ordered Sn0.25Si0.75O2 in P1, no. 1, in the Si3GeO8 lattice by PBEsol -> CBM effective mass 0.84 m_e
Zr3Nb2WN6 in Cmmm, no. 65 by PET-OMat-S (machine-learned potential) -> heat of formation -1.2 eV atom⁻¹
Mg3Al2SnO8 in Cm by r²SCAN+D3(BJ) -> calculated bandgap energy 3.7 eV
Pt6GaPb in P4/mmm, no. 123, (100) in-plane biaxial strain of +1% by PET-OMat-S (machine-learned potential) -> E_strain 1.254 meV/atom, avg. in-plane stress (+ = tension) 1.182 GPa
Fe3Co2Ni in P2/m, no. 10, (100) in-plane biaxial strain of +2% by LDA -> net magnetic moment μ 2.1 μB per atom
BP (boron phosphide) in P-6m2, no. 187, +2% equibiaxial strain in (0001), other strain components zero by rev-vdW-DF2 -> CBM effective mass 0.35 m_e; vs experiment: unstrained BP (zincblende, F-43m): electron mass = 0.67 m_e (300 K)
ordered Ga0.25Al0.75N in P-43m, no. 215 by PBE -> calculated bandgap energy 3.4 eV; vs experiment: Ga0.25Al0.75N (alloy, wurtzite, P63mc): band gap = 5.25 eV (film, 300 K, deep-UV photoluminescence)
Li2AgCl3 in Immm, no. 71, (100) in-plane biaxial strain of +0.8% by r²SCAN+D3(BJ) -> calculated smallest direct gap 4.221 eV
Rb6ClBr5 in C2/m, no. 12, (100) in-plane biaxial strain of -1% by MACE-MPA-0 (machine-learned potential) -> mean atomic volume 35 Å^3/atom
K2Br3 in R-3c, no. 167, at p = 4 GPa by PBE -> mean atomic volume 30 Å^3/atom
ZrReS4 in P-6m2, no. 187, in the MoReS4 lattice by PBE+D3(BJ) -> N(E) within ~0.2 eV of EF 0.826 states/eV per atom
YF3 (yttrium trifluoride) in Pm-3m, no. 221 by PBEsol -> mean atomic volume 20 Å^3/atom; vs experiment: YF3 (Pnma): volume = 11.95 Å³/atom (diffraction)
tetradymite-type Sb2SeTe2 by LDA -> mean atomic volume 29 Å^3/atom; vs experiment: volume = 30.32 Å³/atom (302 K, diffraction)
GaAl6Sb7 in I-4m2, no. 119, (001) in-plane biaxial strain of +0.5% by PET-OMat-S (machine-learned potential) -> mean atomic volume 30 Å^3/atom
rock-salt hafnium mononitride in Fm-3m, no. 225 by PBE -> mean atomic volume 12 Å^3/atom; vs experiment: volume = 11.53 Å³/atom (diffraction)
GeBiSb3Te7 in P3m1, no. 156, (11-20) in-plane biaxial strain of -3% by rev-vdW-DF2 -> E_strain 15.49 meV/atom, avg. in-plane stress (+ = tension) -2.801 GPa
GePbC in P3m1 by MACE-MPA-0 (machine-learned potential) (remark: without LO-TO splitting) -> highest Γ-point phonon frequency 588 cm⁻¹
L12 NiAu3, uniaxial strain ε = +3% along [110] by MACE-MPA-0 (machine-learned potential) -> E_strain 3.539 meV/atom, uniaxial tensile stress (negative in compression) 2.068 GPa
antifluorite Mg2Ge in Fm-3m by r2SCAN -> mean atomic volume 21 Å^3/atom
chalcopyrite magnesium silicon phosphide by PW91 -> calculated smallest direct gap 1.403 eV; vs experiment: band gap = 2.03 eV (chalcopyrite)
CoCuGaSb in Pmc21, no. 26 by PBEsol -> longest Ga–X distance (X = first-shell neighbor) 2.603 Å
SnSi5C3Ge3 in Cm by LDA (remark: doubtful: it includes the strain energy of another functional's geometry) -> heat of formation 0.2 eV atom⁻¹
Tl2Ga2Se3Te in P3m1 by LDA -> mean atomic volume 28 Å^3/atom
Ag3Cu3Sn2 in Pm by PET-OMat-S (machine-learned potential) (remark: without LO-TO splitting) -> highest Γ-point phonon frequency 172 cm⁻¹
Ga5P3AsSb in Cm, no. 8 by GFN1-xTB (tight binding) -> Hill-averaged shear modulus GH 31.35 GPa, isotropic Young's modulus in the Voigt–Reuss–Hill (VRH) scheme 80.69 GPa, Poisson's ratio (Voigt–Reuss–Hill average) 0.287, calculated Vickers hardness (empirical relation) 4.733 GPa, isotropic aggregate VP 4.873 km s⁻¹, polycrystalline transverse sound velocity 2.663 km s⁻¹
Cd2MgSe3 in I-4m2 by PBEsol -> heat of formation -0.8 eV atom⁻¹
La2FeAlO6 in P4/mmm, no. 123 by PBEsol -> N(E) within ~0.2 eV of EF 0.259 states/eV per atom, spin polarization near the Fermi level -58.04 %
BaMgF2Br2 in Cm, no. 8 by GLLB-SC (remark: doubtful) -> directional harmonic mean hole mass ⟨1/mh*⟩⁻¹ 1.301 m_e
PbTaCSn in P3m1, no. 156 by PBE -> mass density 9.753 g cm⁻³, mean nearest-neighbour distance 2.339 Å, unit-cell parameter a 3.388 Å, lattice parameter c 8.889 Å, average distance from the Ta site to the atoms in its nearest-neighbour shell 1.962 Å
Ge2Sb2Se2Te3 in Cm, no. 8 by PBE (remark: doubtful: the gap is so narrow that the bands may be inverted) -> CBM effective mass 0.19 m_e
HfZrTi2Si4 in Pm, no. 6 by PBE -> heat of formation -0.8 eV atom⁻¹
HfIr2 in Fd-3m, no. 227 by PBEsol -> mass density 19.06 g cm⁻³, mean nearest-neighbour distance 2.737 Å, unit-cell parameter a 7.320 Å, mean bond length between the Ir site and its 6 nearest neighbours 2.588 Å